crystal  space group  system  measured  theory  remark  result
monoclinic CFe2Ge2Zr2  C2/m  -  -  r²SCAN  -  formation energy of the most stable exchange antisite pair 2.72 eV
tetragonal AlAu2InSe4  I-4  -  -  r2SCAN+rVV10  -  volumetric mass density 6.93 g/cm³; formation energy with respect to competing phases 121 meV atom⁻¹; cohesion energy 3.53 eV per atom; DOS(EF) 0.00 per eV per atom
orthorhombic MgO5Sn2  Cmcm  -  -  r²SCAN  -  crystal elongation from the Wulff construction 1.046; degree of flatness of the equilibrium particle shape 1.44; surface area fraction of the dominant form on the equilibrium crystal shape 52 %; area-averaged γ of the equilibrium crystal shape (ECS) 1.09 J/m^2; formation energy at a particle size of 5 nm -1.971 eV per atom; sphericity (Wulff construction) 0.87
orthorhombic Al6Mn  -  -  -  r²SCAN  -  current spin polarization P (majority minus minority) 0.00 %; minimum plasma energy ħω_p over all directions 2.78 eV; largest principal plasma frequency 3.52 eV; ρλ 24.3 10⁻¹⁶ Ω m²; best-axis ρλ product 19.9 10⁻¹⁶ Ω m²; resistivity scaling figure of merit ρ0 × λ (worst axis) 28.4 10⁻¹⁶ Ω m²
rhombohedral La3O6Rh  R-3  -  -  G₀W₀@r2SCAN  -  computed minimum direct gap minus fundamental gap from G0W0, excluding exciton binding 0.04 eV
monoclinic MnNaO8Se2  C2/m  -  -  r²SCAN  -  largest atom-resolved magnetic moment 3.24 μB; volume magnetization μ0M 0.00 T; lowest energy among non-FM spin configurations, referenced to FM -11 meV per magnetic atom
monoclinic GeSc2Te4  C2/m  -  -  G₀W₀@r2SCAN (with r2SCAN's spin-orbit coupling added)  -  computed Eg^dir (G0W0+SOC) 1.27 eV; computed offset of the smallest direct gap above the band gap in G0W0 with SOC 0.41 eV
Ag3Hg2Ga3Te8  P-4  -  -  HSE06  -  computed bandgap energy 0.81 eV
scheelite-type barium tungstate  -  -  -  B3LYP  -  high-frequency dielectric constant 3.07; frequency of the lowest Γ-point optical mode 67 1/cm; maximum phonon frequency ω_max at Γ (with NAC) 937 1/cm
triclinic Ag3O12V4  P1  -  -  r2SCAN+U  -  B0 71 GPa
orthorhombic Ge3Si3U2  Pmmm  -  -  r²SCAN  -  net spin moment 0.00 Bohr magnetons per atom
triclinic MnPd15Se32  P-1  -  -  r²SCAN  the magnetic order is undecided  largest atom-resolved magnetic moment 4.16 μB; volume magnetization μ0M 0.05 T; lowest energy among non-FM spin configurations, referenced to FM -1 meV per magnetic atom
monoclinic CClU  C2/m  -  -  r2SCAN+rVV10  -  net spin moment 0.00 Bohr magnetons per atom
HgZnSn2Sb4  I-4  (101) surface  -  r2SCAN+rVV10  -  surface formation energy 0.57 J/m^2
cubic STe3Zn4  P-43m  -  -  r²SCAN  -  net spin moment 0.00 Bohr magnetons per atom
zinc-blende CdS  F-43m  -  volume = 24.81 Å³/atom (diffraction)  optB86b-vdW  -  volume 25.2 Å3/atom
rhombohedral Na2O11Sb4  R-3c  -  -  an optimally tuned hybrid (PBE-based)  -  optimally tuned αSR 25.3 %; position variance ⟨r²⟩ − ⟨r⟩² of the tuning Wannier function 0.86 Å²
fluorite ceria  -  -  volume = 13.19 Å³/atom (295 K, diffraction)  r²SCAN  -  volume 13.4 Å3/atom
Cu21Ag19  P1  (011) surface  -  RPBE  -  surface formation energy 0.75 J/m^2
V2SnC MAX phase  P63/mmc  no spin  -  r²SCAN  -  formation energy -0.38 eV per atom
Ag3SiS4  I-42m  -  -  r2SCAN+rVV10  -  formation energy -0.34 eV per atom
W5Mo  Cmmm  -  -  r²SCAN  -  B0 313 GPa
monoclinic NiSc2Si  P21/m  -  -  r2SCAN+rVV10  -  volumetric mass density 4.23 g/cm³; formation energy with respect to competing phases 40 meV atom⁻¹; cohesion energy 5.25 eV per atom; DOS(EF) 0.19 per eV per atom
monoclinic Er2Ga3Pd  Cm  -  -  r²SCAN  4f moments left out  net spin moment 0.00 Bohr magnetons per atom